At the RPBE level, skutterudite CoAs3 (Im-3) shows a volume of 18.0 Å³ per atom. Measurements on it find a volume of 17.20 Å³/atom (diffraction). At the HSE06+D3 level, monoclinic Tl2Te3 (#9) shows a volume of 32.6 Å³ per atom. In experiments on it, the volume is 32.91 Å³/atom (diffraction).